1. Be1 O3 Si1 (Cmme): r2SCAN magnetic moment 0.0 Bohr magnetons per atom
2. Be2 Co1 Ni1 (Fm$\bar{3}$m): PBE volumetric mass density 6.43 g cm⁻³, energy above the convex hull of competing phases -29 meV/atom, cohesion energy 4.72 eV/atom, DOS at the Fermi level 0.38 per eV per atom
3. Hf2 P2 Te4 Zr3 (R$\bar{3}$m): r2SCAN+rVV10 volumetric mass density 7.79 g cm⁻³, energy above the convex hull of competing phases -6 meV/atom, cohesion energy 5.63 eV/atom, DOS at the Fermi level 0.25 per eV per atom
4. Br5 O1 Ti1 Tl3 (P1): r2SCAN+rVV10 volumetric mass density 6.18 g cm⁻³, cohesion energy 3.60 eV/atom
5. Al3 Co2 Li9 (P4/mmm): PBE largest local moment 0.28 Bohr magnetons, spontaneous magnetization 0.03 T, magnitude of the spin polarization at the Fermi level 20 %, energy of the lowest non-ferromagnetic order relative to the ferromagnetic state 0.0 meV per magnetic atom
6. Ba1 Cr1 F5 Rb1 (I4/mmm): r2SCAN+U+rVV10 largest local moment 2.84 Bohr magnetons, spontaneous magnetization 0.00 T, energy of the lowest non-ferromagnetic order relative to the ferromagnetic state -147.5 meV per magnetic atom
7. Co2 Cu1 O4 (Imma): r2SCAN+rVV10 mean atomic volume 10 A^3/atom
8. F3 Sb1 (R$\bar{3}$): r2SCAN+D4 mean atomic volume 17 A^3/atom; vs expt.: F3 Sb1 (Ama2): volume 16.76 Å³/atom (diffraction)
9. Fe1 Mn1 Sb2 (P$\bar{3}$m1): r2SCAN volumetric mass density 7.18 g cm⁻³, energy above the convex hull of competing phases 82 meV/atom, cohesion energy 3.28 eV/atom, DOS at the Fermi level 0.94 per eV per atom
10. CdI2-type GeI$_2$ (P$\bar{3}$m1), without spin polarization: r2SCAN+D4 formation energy -0.3 eV/atom; vs expt.: GeI2 (P-3m1): formation enthalpy -77.83 kJ/mol (powder, 298 K, solution calorimetry)
11. Rb2CoPtCl6 (P4/mmm): r2SCAN+U+rVV10 volumetric mass density 4.44 g cm⁻³, energy above the convex hull of competing phases 109 meV/atom
12. Ag1 La1 Se2 (Amm2): HSEsol formation energy -1.4 eV/atom